In experiments on unstrained AlAs (zinc blende, F-43m), the highest zone-centre phonon is 363 cm⁻¹ (Raman). When B8 AlAs (uniaxial strain ε = -1% along [0001]) is calculated with BEEF-vdW (remark: without LO-TO splitting), the maximum zone-center phonon frequency (no LO-TO splitting) is 397 cm⁻¹.
When the Cu-Li compound CuLi [Pm-3m] (same cell size and shape as PdLi) is calculated with DFT (r2SCAN) (remark: doubtful; without LO-TO splitting), the maximum zone-center phonon frequency (no LO-TO splitting) is 367 cm⁻¹.
When Rb2Li2TeSe [Imma] (uniaxial strain ε = +1% along [001]) is calculated with DFT (r2SCAN) (remark: without LO-TO splitting), the maximum zone-center phonon frequency (no LO-TO splitting) is 338 cm⁻¹.
When the V-Pd-Pt compound V2Pd5Pt [I4/mmm] is calculated with DFT (r2SCAN) (remark: not the ground state; without LO-TO splitting), the maximum zone-center phonon frequency (no LO-TO splitting) is 246 cm⁻¹.
When gold tin antimonide (AuSnSb) [P3m1] is calculated with SevenNet-l3i5 (machine-learned potential) (remark: without LO-TO splitting), the maximum zone-center phonon frequency (no LO-TO splitting) is 99 cm⁻¹.
When Ga2AsSb [Cm] (uniaxial strain ε = -3% along [100]) is calculated with DFT (r2SCAN) (remark: without LO-TO splitting), the maximum zone-center phonon frequency (no LO-TO splitting) is 268 cm⁻¹.
When Sr5AsP7 [Cm] is calculated with PET-OMat-S (machine-learned potential) (remark: without LO-TO splitting), the maximum zone-center phonon frequency (no LO-TO splitting) is 417 cm⁻¹.
When marcasite-type RuN2 (at 3 GPa) is calculated with DFT (r2SCAN) (remark: without LO-TO splitting), the maximum zone-center phonon frequency (no LO-TO splitting) is 1026 cm⁻¹.